| formula | space group | case | theory | remark | result | expt. |
|---|---|---|---|---|---|---|
| AlSnGe2C3N | Pm | - | HSE06 | - | max. Γ phonon freq. (computed cell) 810.9 cm^-1; formation energy referenced to the Pm phases of AlSn3C3N and AlGe3C3N 50.47 meV/atom | - |
| Cs2Ac2Se3S | Pm | - | r2SCAN | - | E_form -2.1 eV per atom | - |
| SrTiF6 | R-3m | - | HSE06+BSE | - | binding energy of the first direct exciton 3.162 eV; first bright exciton energy EX 4.255 eV; index of refraction at 589 nm (excitons included) 1.635 | - |
| Zn3WN4 | I-42m | - | PET-OMat-S (machine-learned potential) | - | volume 13 Å³/atom | - |
| BeAlGaTe3Se | P1 | - | PET-OMAD-S (machine-learned potential) | - | E_form -0.4 eV per atom | - |
| α-Sr2VO4 | - | +1% equibiaxial strain in (001) | LDA | - | magnetization M 0.1 μB per atom | - |
| HfTiVSi6 | Cm | - | PBEsol | - | electronic density of states near the Fermi level (within about 0.2 eV) 0.482 states/eV per atom; Hill-averaged shear modulus GH 106.5 GPa; Hill Young's modulus EH 259.2 GPa; ν_VRH 0.217; polycrystalline longitudinal sound velocity 7.099 km s⁻¹; transverse wave speed cT in a polycrystalline solid 4.268 km s⁻¹ | - |
| rutile-type ZrO2 | - | - | r2SCAN | - | volume 13 Å³/atom | ZrO2 (P21/c): volume = 11.88 Å³/atom (diffraction) |
| ordered Ba0.5Sr0.5Te | R-3m | - | PBEsol | without LO-TO splitting | highest Γ-point phonon frequency 134 cm^-1 | - |
| AgAlO2 | I-42d | - | OFR2 | - | volume 13 Å³/atom | AgAlO2 (P63/mmc): volume = 11.09 Å³/atom (diffraction) |
| Ir2B3 | P6_3/mmc | - | PET-OMat-S (machine-learned potential) | - | volume 10 Å³/atom | - |
| Ag2In | C2/c | - | HSE06 | doubtful: it includes the strain energy of another functional's geometry | E_form -0.1 eV per atom | - |